Computed values

- (101)-oriented Ba3Sc2O6 surface [I4/mmm], 4.0 Å film: DFT (PBEsol) VBM depth below vacuum 4.22 eV
- NbVAs4 [Cm], (010) surface, 8.4 Å film: DFT (PBE) WF 4.49 eV
- MoSSe [P-6m2], P_Se defect (site 1 of 2), 1 in 12: PBE+D3(BJ) energy of substitution 1.16 eV
- Bi3SbSe3Te3 [Pm], two-dimensional structure, 1 layer: PBE+D3(BJ) hole conductivity effective mass (directional harmonic mean) 0.466 mₑ
- (11-20)-oriented NaCrSSe surface [R3m], 7.4 Å film: DFT (PBE) maximum site-projected spin moment 2.743 Bohr magnetons
- (001)-oriented monoclinic disilver carbonate surface, 15.0 Å film: RPBE CBM depth below vacuum 4.99 eV
- RuCuAl4 [R-3m], Cu_Ru (q = 0) defect, 24-atom cell, from the pure elements: LAK (remark: doubtful: it includes the strain energy of another functional's geometry) formation energy 0.61 eV
- NiIn4 [Ccce], (110) surface, 8.3 Å film: DFT (PBE) N(E) within ~0.2 eV of E_F 0.567 states/eV per atom
- orthorhombic tridymite (silicon(IV) oxide) [C2221], (110) face, 13.2 Å film: BLYP (remark: doubtful: it includes the strain energy of another functional's geometry) specific surface energy 1.73 J/m^2 [experiment: SiO2 (phase not stated): mean surface energy = 0.3 J/m²]
- HfZr2N3 [P-3m1], (10-10) surface, 5.6 Å film: DFT (PBE) N(E) within ~0.2 eV of E_F 0.487 states/eV per atom
- (100)-oriented GaAl2N2As surface [I-4m2], 8.4 Å film: DFT (PBEsol) WF 3.72 eV
- NiCu4 [C2/m]: DFT (PBE) unit-cell edge length a 8.432 angstrom, b 2.545 angstrom, unit-cell edge length c 6.233 angstrom, ρ_calc 8.931 g/cm³, average nearest-neighbor distance ⟨d_NN⟩ 2.524 angstrom, interaxial angle β in the conventional cell 119.5 deg
- Mg4ZnHg3Se2Te6 [Cm]: PBEsol+D3(BJ) hole conductivity effective mass (directional harmonic mean) 0.217 mₑ
- (10-10)-oriented WZ indium monophosphide surface, 3.6 Å film: DFT (PBE) calculated direct gap E_g,dir 1.692 eV [experiment: InP (P63mc): band gap = 1.42 eV (nanostructure, 300 K, photoluminescence)]
- (0001)-oriented Re3Ni surface [P63/mmc], 4.4 Å film: DFT (PBE) N(E) within ~0.2 eV of E_F 1.391 states/eV per atom
- ordered GaTe0.5Se0.5 [R3m], two-dimensional structure, 2 layers: DFT-LDA (remark: doubtful) CBM depth below vacuum 4.08 eV